Calculated properties

Task: estimate the HSE06 result for orthorhombic inverse perovskite Sr3SiO (no spin).
Answer: volume 26.0 A^3/atom
In experiments on Sr3SiO (Pnma), the volume is 25.54 Å³/atom (diffraction).

Q: What does r²SCAN give for LuCuThS4 [P4122, No. 91]?
A: The volume is 23.8 A^3/atom.

Task: estimate the r2SCAN+rVV10 result for KTmZrSe4 [P21/c].
Answer: volume 26.3 A^3/atom

Q: What does r²SCAN give for Zr2Sb [P63/mmc, No. 194]?
A: The volume is 22.0 A^3/atom.

Task: estimate the r²SCAN result for NaAsS2 [C2/c, No. 15].
Answer: volume 22.6 A^3/atom
As measured, NaAsS2 (P21/c) has a volume of 23.13 Å³/atom (diffraction).

Q: What does r2SCAN+rVV10 give for Cs2Hf2O5 [C2/m, No. 12]?
A: The volume is 20.0 A^3/atom.

Q: What does r²SCAN give for ScAsO3 [R-3, No. 148]?
A: The volume is 15.3 A^3/atom.

Q: What does r²SCAN give for RbHf7N8 [P-3m1, No. 164]?
A: The volume is 12.6 A^3/atom.

Task: estimate the r2SCAN+rVV10 result for Ta(SeO3)F3 [P3, No. 143].
Answer: volume 14.0 A^3/atom

Task: estimate the r2SCAN+rVV10 result for Al2Te3 [P61].
Answer: volume 32.0 A^3/atom

Q: What does r2SCAN+rVV10 give for Li4CdZnIn4Se4S6 [C2, No. 5]?
A: The volume is 23.6 A^3/atom.

Task: estimate the r²SCAN result for RbMgAlP2 [P21/c, No. 14].
Answer: volume 24.5 A^3/atom

Task: estimate the r²SCAN result for Si5O4N4 [Pca21, No. 29].
Answer: volume 12.0 A^3/atom

Task: estimate the r²SCAN result for LaGe3 [Cmcm, No. 63].
Answer: volume 23.2 A^3/atom

Task: estimate the r²SCAN result for HgCdSi2As4 [I-4].
Answer: volume 24.0 A^3/atom

Task: estimate the r²SCAN result for Fe6Ga2BC [R-3m, No. 166].
Answer: volume 11.6 A^3/atom